Simulation summary

According to r2SCAN+rVV10, Mg₂PtO₄ (space group Pbam) (remark: doubtful: it includes the strain energy of another functional's geometry) has a formation enthalpy of -2.1 eV per atom.

At the r2SCAN meta-GGA level, Mg₂AgInSe₄ (space group I-42m) shows a conduction-band effective mass of 0.17 m_e.

According to GW (G0W0 from r2SCAN), ZrSi₂C₃ (space group Imm2) has a calculated VBM–CBM gap of 0.8 eV.

At the PET-OMat-S (machine-learned potential) level, Ti₂NiPd₅ (space group I4/mmm) shows a bulk modulus K of 177 GPa.

At the SG4 level, ZrPdGa (space group P-6m2) shows an average electron speed at the Fermi level of 4.677 10⁵ m/s.

At the PBEsol0 level, CaC2-type strontium carbide shows a calculated VBM–CBM gap of 3.6 eV.

According to r2SCAN meta-GGA, AgNi₂Au₂Sn (space group Imm2) has a formation enthalpy of 0.1 eV per atom.

According to DFT (PBEsol), W2RuNi (space group Pmm2) (-1% uniaxial strain along [001]) has a mean atomic volume of 14 Å^3/atom.

At the HSE06+D3(BJ) level, HfZrTiS₆ (space group P3m1) (ε_[11-20] = +0.75%, uniaxial) (remark: doubtful) shows a mean atomic volume of 20 Å^3/atom.

At the PET-OMat-S (machine-learned potential) level, SrPtCuZn (space group R3m) (ε_[1-100] = +2.4%, uniaxial) shows a mean atomic volume of 22 Å^3/atom.

At the PET-MAD-S 1.6 (machine-learned potential) level, NaGaIn₂I₆ (space group R-3) shows a bulk modulus K of 13 GPa.

According to r2SCAN meta-GGA, TlHgInCl₆ (space group P312) has a harmonic mean of the directional hole effective masses of 0.919 m_e.

According to r2SCAN meta-GGA, Pd₂CuSn₂ (space group P-3m1) has a wavenumber of the lowest-lying optical phonon at the Brillouin zone centre (negative if imaginary) of 75.99 1/cm.

At the DSH level, Li3PO4 (space group I-42m) shows a calculated VBM–CBM gap of 10.7 eV. When Li3PO4 (Pnma) is measured, the optical gap is 8.16 eV (single crystal, 293 K, optical absorption edge at K = 100 cm-1).

At the DFT (PBEsol) level, RbAg₂H₃ (space group Immm) shows a formation enthalpy of 0.1 eV per atom.

At the PET-OMat-S (machine-learned potential) level, WCoRu (space group Imm2) shows a wavenumber of the lowest-lying optical phonon at the Brillouin zone centre (negative if imaginary) of 93.50 1/cm.

According to SG4, PbN3Cl (space group P21/m) (+2.4% uniaxial strain along [001], other dimensions held) has an orientationally averaged electronic relative permittivity ε_r,∞ of 5.201 and a direction-averaged n(0) of 2.281.

According to HSE06 hybrid DFT, PtPd (space group Pmmn) has a mean atomic volume of 15 Å^3/atom.

At the PET-OMat-S (machine-learned potential) level, InGa6P5As2 (space group R3m) shows a formation enthalpy of -0.3 eV per atom.

According to PBEsol+SOC, AgAlSiSe₄ (space group I-4) (+2% strain along the [001] axis, no transverse cell relaxation) has a calculated VBM–CBM gap of 1.6 eV.

At the rev-vdW-DF2 level, Zr₃TaC₂N₂ (space group R-3m) ((0001) in-plane biaxial strain of +3%) shows a mean atomic volume of 12 Å^3/atom.

According to r2SCAN meta-GGA, W3V (space group P4/mmm) has a mean atomic volume of 15 Å^3/atom.

According to HSE06 hybrid DFT, YWO₄ (space group Cmmm) ((001) in-plane biaxial strain of -2%) has a calculated VBM–CBM gap of 0.0 eV.

At the DFT-LDA level, NaLiSn2Cl6 (space group R3) (remark: doubtful: it includes the strain energy of another functional's geometry) shows a formation enthalpy of -1.5 eV per atom.

According to r2SCAN meta-GGA, CaCdOSe (space group P6₃mc) has a static ε_r of 12.

According to DFT (PBEsol), Sn₂GeSe₃ (space group P3m1) ((11-20) in-plane biaxial strain of -1.6%) (remark: without LO-TO splitting) has an ω_max(Γ) of 174 1/cm.

At the DFT (PBEsol) level, TiTaNb₂Mo₄ (space group R-3m) shows a bulk resistivity at room temperature of 10 uOhm cm.

According to LAK, Ag2Si (space group P4/nmm) has a calculated VBM–CBM gap of 0.0 eV.

At the PBEsol+DMFT level, MgYNiCu (space group F-43m) shows a largest screened d-shell local moment in the paramagnetic phase of 0.093 Bohr magnetons, a largest instantaneous d-shell moment m_inst of 0.963 Bohr magnetons and a QP mass enhancement of 1.139.

At the DFT (PBEsol) level, LaPtSi (space group I4₁md) ((001) in-plane biaxial strain of -1.5%) (remark: doubtful) shows an energy difference ΔE with respect to the unstrained lattice of 4.749 meV/atom.

At the SG4 level, Cd₂Ge₂AsP₃ (space group C2) (ε_[100] = +2%, uniaxial) shows a mean atomic volume of 23 Å^3/atom.

According to DFT (PBEsol), MgCd3S4 (space group R3m) (remark: without LO-TO splitting) has an ω_max(Γ) of 360 1/cm.